According to PET-OMAD-S (machine-learned potential), rhombohedral LaSr<sub>4</sub> (space group #166) has a volume of 47.2 Å³ per atom.
At the LAK level, rhombohedral ordered Pb<sub>3</sub>P<sub>0.5</sub>As<sub>1.5</sub> (space group #166) (under biaxial strain of +1.5% in the (0001) plane) (remark: doubtful: the k-mesh, or the interpolation on it, may be too coarse) shows a DOS at the Fermi level of 0.091 states/eV per atom.
According to r2SCAN, cubic CoTi (space group #221) has a D(E) averaged from about 0.2 eV below to about 0.2 eV above E<sub>F</sub> of 0.616 states/eV per atom, an average band velocity magnitude at E<sub>F</sub> of 4.107 10⁵ m/s, a spin polarization near the Fermi level of 65.82 % and a largest atomic spin magnetic moment of 1.379 Bohr magnetons.
At the r2SCAN level, monoclinic LaTaO4 (space group P21/c) (+0.5% uniaxial strain along [010]) shows a volume of 13.7 Å³ per atom. When unstrained LaTaO4 (P21/c) is measured, the volume is 13.63 Å³/atom (diffraction).
According to r2SCAN, rutile TiO2 (space group P42/mnm) (remark: doubtful: it includes the strain energy of another functional's geometry) has an energy relative to anatase of 12.07 meV/atom.
According to SevenNet-0 (machine-learned potential), rhombohedral CrMoN<sub>2</sub> (space group #166) (remark: not the ground state) has a volume of 9.3 Å³ per atom.
At the PBE level, orthorhombic CFe<sub>2</sub>SiY (space group #63) shows a largest atomic spin magnetic moment of 0.700 Bohr magnetons.
According to PBE, NbTiSi4 (space group F222) (at 2.5 GPa) has a volume of 14.2 Å³ per atom.
At the HSE06@PBE level, ZnSn5O6 (space group P4mm) (remark: doubtful: the k-points may have missed a band edge, or a crossing of bands) shows a computed lowest direct bandgap of 2.152 eV.
According to PBE0, O3-LiCoO2 has a computed lowest direct bandgap of 4.944 eV.
At the HSEsol level, CuScSbCl (space group R3m) shows a computed band gap of 0.00 eV.
At the SevenNet-0 (machine-learned potential) level, trigonal CoCuPd (space group #164) (under biaxial strain of -0.75% in the (0001) plane) shows a volume of 12.9 Å³ per atom.
According to revPBE+D3(BJ), rock-salt AsLa (space group #225) (uniaxial [111] strain of +1%) (remark: without LO-TO splitting) has an ω<sub>max</sub>(Γ) of 145 1/cm.
At the HSE06@PBE level, trigonal HfS<sub>4</sub>Sn (space group #156) shows a computed lowest direct bandgap of 2.686 eV.
According to PET-MAD-S 1.6 (machine-learned potential), Zr2SiN4 (space group I-42d) has a c<sub>44</sub> of 114.4 GPa, a Poisson's ratio ν<sub>H</sub> in the Hill approximation of 0.299, an aggregate compressional wave velocity V<sub>P</sub> of 7.643 km s⁻¹, an isotropic aggregate V<sub>S</sub> of 4.095 km s⁻¹ and a Debye temperature from elastic constants of 585.4 K.
According to MACE-MPA-0 (machine-learned potential), TaNbO4 (space group Pmmm) (at 6 GPa) has a volume of 11.8 Å³ per atom.
At the PBEsol level, tetragonal AsBaFZn (space group #129) (-2.4% [100] uniaxial strain, lateral dimensions fixed) shows a strain energy per atom of 4.502 meV/atom and a uniaxial stress σ (positive in tension) of -2.993 GPa.
At the optB88-vdW level, tetragonal CuIn<sub>3</sub> (space group #139) shows a D(E) averaged from about 0.2 eV below to about 0.2 eV above E<sub>F</sub> of 0.426 states/eV per atom and an average band velocity magnitude at E<sub>F</sub> of 12.62 10⁵ m/s.
According to PET-OMat-S (machine-learned potential), monoclinic ordered Sc<sub>0.75</sub>Al<sub>0.25</sub>N (space group #12) (under biaxial strain of -1.6% in the (001) plane) has a strain energy per atom of 7.914 meV/atom and a mean biaxial stress (tension positive) of -7.509 GPa.
At the r2SCAN level, monoclinic CoGe<sub>4</sub>NiPt<sub>2</sub> (space group #6) (uniaxial [100] strain of +1.6%) shows a D(E) averaged from about 0.2 eV below to about 0.2 eV above E<sub>F</sub> of 0.338 states/eV per atom, a strain energy per atom of 1.675 meV/atom and a uniaxial stress σ (positive in tension) of 2.215 GPa.
At the r2SCAN level, rhombohedral F<sub>3</sub>HgZn (space group #167) (remark: doubtful: it includes the strain energy of another functional's geometry) shows a formation energy per atom of -1.88 eV/atom.
According to PBE, orthorhombic Fe<sub>2</sub>Ni<sub>3</sub>Ru<sub>3</sub> (space group #47) (uniaxial [010] strain of +1.2%) has a D(E) averaged from about 0.2 eV below to about 0.2 eV above E<sub>F</sub> of 1.098 states/eV per atom, a spin polarization near the Fermi level of 1.79 % and a largest atomic spin magnetic moment of 2.383 Bohr magnetons.
At the PBE level, tetragonal Ge (space group #139) (initial structure: I4/mmm) shows a D(E) averaged from about 0.4 eV below to about 0.4 eV above E<sub>F</sub> of 0.446 states/eV per atom.
According to PBE+D3, an atomically thin sheet of OSn (biaxial strain ε<sub>∥</sub> = +0.8%) (remark: without LO-TO splitting) has an ω<sub>max</sub>(Γ) of 547 1/cm.